Calculated properties

DFT-r2SCAN predicts that Ni<sub>2</sub>TlIn<sub>2</sub> (space group P-3m1, #164) has a volume of 18.1 Å³/atom.
r2SCAN+rVV10, without spin-orbit coupling, averaged at 300 K gives LiBeSb (space group R3m, #160) a mean hole mass of 0.30 mₑ.
r2SCAN+rVV10 predicts that Na11Ni4Ga2Al (space group P-4m2) has an energy of formation of -0.11 eV/atom.
r2SCAN+rVV10 gives ZnSiO<sub>3</sub> (space group R-3, #148) a volume of 14.2 Å³/atom. As measured, ZnSiO3 (C2/c) has a volume of 11.05 Å³/atom (diffraction).
DFT-r2SCAN predicts that LiAlSi2S6 (space group Fdd2) has a volume of 22.4 Å³/atom.
DFT-r2SCAN predicts that KNa<sub>2</sub>B<sub>3</sub>O<sub>6</sub> (space group P2<sub>1</sub>/c, #14) has a net moment of 0.00 μB/atom.
DFT-r2SCAN predicts that CuZn<sub>2</sub>GaS<sub>4</sub> (space group I-4, #82) has a volume of 19.1 Å³/atom. Experimentally, CuZn2GaS4 (I-42m) has a volume of 19.03 Å³/atom (299 K, diffraction).
r2SCAN+rVV10 predicts that KBr<sub>3</sub> (space group I4/mcm, #140) has a density of 3.42 g/cm³ and a cohesive energy of 2.32 eV/atom.
r2SCAN+rVV10 gives CdInGaSe<sub>4</sub> (space group I-4, #82) a volume of 26.7 Å³/atom.
r2SCAN, intrinsic part, bands filled at 300 K gives Mg<sub>2</sub>IrPt<sub>2</sub>Zn (space group P4/mmm, #123) a spin Hall conductivity in r2SCAN of 543 ħ/e S/cm and a spin Hall conductivity in r2SCAN with the spin along its own flow of 160 ħ/e S/cm.
DFT-r2SCAN gives Ba<sub>2</sub>Cu<sub>2</sub>Ga (space group P-3m1, #164) a net moment of 0.00 μB/atom.
DFT-r2SCAN gives K<sub>3</sub>CuW<sub>2</sub>O<sub>8</sub> (space group C2/c, #15) (no spin) a volume of 17.6 Å³/atom.